Compound  Space group  System  Functional  Remark  Result  measured
Sr4O3  R-3m  -  r2SCAN+rVV10  -  heat of formation -2.5 eV/atom  -
ScAl₉N₁₀  P3m1  -  DFT (r2SCAN)  -  maximum electromechanical coupling coefficient k_t² 2.9 %; highest longitudinal piezoelectric charge constant 3.4 pC/N; largest e33 over all crystal orientations 0.99 C/m²; maximum effective transverse piezoelectric coefficient e31,f 1.01 C/m²; highest longitudinal piezoelectric g constant 37.6 mV m/N; maximum energy harvesting figure of merit e31,f²/ε 11.7 GPa  -
Cu₃AuO₂  R3̄m  temperature: 900, bands: hse06, carriers: electrons, doping: 19  perturbation theory (r2SCAN+U)  -  ε∞ (AMSET input) 7.5  -
(112̄0) KLaSn₃Se₅ surface  R3m  -  DFT (r2SCAN)  -  surface energy σ 0.4 J m-2  -
Sc₂Ti₃Sn₃  P6₃/mcm  -  DFT (r2SCAN)  -  volume per atom 21 Å³ per atom  -
Sr₈MnGe  R3m  -  DFT (r2SCAN)  -  bulk modulus 16 GPa  -
Pb₂Ti₃SnW₃O₁₈  P1̄  -  DFT (r2SCAN)  -  D_calc 7.52 g/cm3; ΔE vs. competing phases 24 meV/atom; cohesive energy (E_coh) 6.09 eV/atom  -
Ti3W2ReSi12  C222  gap: HSE06  Meep, on r2SCAN  -  mask's best-focus shift between two pitches 6.9 nm; contrast for dense lines and spaces on the mask 91.0 %  -
Zn₄BiSb₇  P2₁  -  r2SCAN+rVV10  -  computed band-gap energy 0.9 eV  -
AlB2-type YB2  P6/mmm  -  r2SCAN, at 300 K with vibrations  -  r2SCAN volume at 300 K including vibrational effects 12.28 Å³ per atom  volume = 12.12 Å³/atom (diffraction)
GeO2  Pbca  temperature: 300, mass of: Ge, mass: 118.7  Boltzmann equation in r2SCAN, with Ge's mass set to 118.7  -  orientation-averaged phonon thermal conductivity at 300 K from the Boltzmann transport equation using r²SCAN and a modified mass for one element 20.00 W/mK; maximum directional κL at 300 K from the r2SCAN phonon Boltzmann transport equation with one element's mass modified 20.18 W/mK; minimum over directions of the lattice thermal conductivity κl at 300 K from r2SCAN Boltzmann transport with mass substitution on one element 19.70 W/mK; κ_lat anisotropy ratio (max/min) at 300 K from the r2SCAN phonon BTE with mass substitution on a single element 1.02; κ_lat (avg., isotopically pure, 300 K, r2SCAN-BTE, mass of one element modified) 20.98 W/mK; average phonon linewidth-to-frequency ratio at 300 K from the r2SCAN Boltzmann transport equation with the mass of one element modified 0.93 %  -
Na₂ZnTiS₄  I4̄  -  DFT (r2SCAN)  -  net magnetic moment μ 0.0 Bohr magnetons per atom  -
Na2Si2O5  P21/c  -  hybrid DFT (HSE06)  -  computed Eg (direct) 6.38 eV  -
(221) CsKHfMoN₄ surface  P2₁3  -  DFT (r2SCAN)  perhaps lowered by a distortion  surface energy σ 1.3 J m-2  -
tetragonal tungsten(VI) oxide  P4/nmm  -  BSE on r2SCAN  -  X-ray linear dichroism (XLD) at the oxygen K edge 1.04 Mb; E_CBM − E_peak for the first O K-edge XANES peak (BSE) -1.3 eV  -
WAs₂Te₂  P3m1  -  hybrid DFT (HSE06)  -  hole Fermi surface complexity factor (HSE06) 1.8; hole mass mh along the lowest-mass direction with the HSE06 hybrid functional 0.61 m0; HSE06 hole effective mass along the heaviest direction 0.96 m0; smallest HSE06 direct gap between the top two valence bands near the band edge 0.83 eV; assured HSE06 complexity factor for holes 1.0; assured HSE06 hole DOS effective mass 0.57 m0  -
Tl₂Nb₂O₇  Ima2  -  DFT (r2SCAN)  -  net magnetic moment μ 0.0 Bohr magnetons per atom  -
NaAgCu₂O₄  C2/m  temperature: 300, mass of: Ag, mass: 23.0  Boltzmann equation in r2SCAN+U, with Ag's mass set to 23  -  r2SCAN+U Boltzmann-transport lattice thermal conductivity κ_lat at 300 K, averaged over x, y and z, with the mass of one element artificially changed 12.71 W/mK; maximum directional κ_lat at T = 300 K from the phonon BTE with r²SCAN+U force constants and an artificial mass for one element 31.91 W/mK; lattice thermal conductivity along the least conductive direction at 300 K (BTE, r2SCAN+U, atomic mass of one element modified) 2.49 W/mK; max/min anisotropy of κ_lat at 300 K from the r2SCAN+U phonon BTE with mass substitution on one element 12.80; average isotopically pure lattice thermal conductivity at 300 K (BTE, r2SCAN+U, atomic mass of one element modified) 12.80 W/mK; mean relative phonon linewidth at 300 K (BTE, r2SCAN+U, one element's mass changed) 2.11 %  -
GaGe₂SbTe₆  P3̄1c  -  Boltzmann equation in r2SCAN+rVV10  -  off-diagonal share of the lattice thermal conductivity at 300 K from r2SCAN Boltzmann transport 11.00 %; r2SCAN Boltzmann-transport lattice thermal conductivity anisotropy (highest/lowest direction) at 300 K 2.31; lowest principal lattice thermal conductivity at 300 K from the phonon Boltzmann equation with r2SCAN force constants 0.73 W/mK; mean relative phonon linewidth at 300 K (BTE, r2SCAN) 3.70 %; mean κ_lat at T = 300 K obtained by solving the phonon Boltzmann equation with r2SCAN force constants 1.38 W/mK  -
Ti₃CN₂  Immm  -  phonons alone in r2SCAN, at 300 K  -  r2SCAN electron mean free path at 300 K 5.7 nm  -
Al₃BO₆  Pnma  -  DFT (r2SCAN)  -  ε_elec from r2SCAN 3.00  -
NaBaTiNbO₆  Cm  -  hybrid DFT (HSE06)  -  heat of formation -2.9 eV/atom  -
NbSI3  C2  -  r2SCAN+rVV10  -  D_calc 4.74 g/cm3; ΔE vs. competing phases 58 meV/atom; cohesive energy (E_coh) 3.48 eV/atom  -
rhombohedral GeSe  R3m  -  r2SCAN+rVV10  -  heat of formation -0.2 eV/atom  GeSe (Pnma): formation enthalpy = -50.3 kJ/mol, or -0.261 eV/atom (298.15 K, fluorine combustion calorimetry)
Si₄P₄SeS  Cm  -  TASK  -  computed band-gap energy 2.0 eV  -
CuGa  P6̄m2  -  r2SCAN+rVV10, from the Fermi surface  -  directionally averaged Drude plasma energy 7.87 eV  -
Cd₂SbAs  Pca2₁  -  r2SCAN+rVV10  -  bulk modulus 55 GPa  -
Ba₃P  P3̄1m  -  r2SCAN+rVV10  -  heat of formation -0.7 eV/atom  -
CrRhF₆  R32  -  r2SCAN+U  -  D_calc 4.80 g/cm3; ΔE vs. competing phases 9 meV/atom  -
Ni₃SiO₆  R3  -  r2SCAN+U  -  heat of formation -1.6 eV/atom  -
macedonite (PTO)  -  -  r2SCAN, at 0 K, by one route  -  spontaneous polarization 116.5 μC cm⁻²  spontaneous polarisation = 75 μC/cm² (perovskite, 298 K)
NiPtS₂Br₂  P3̄m1  -  r2SCAN+rVV10  -  bulk modulus 39 GPa  -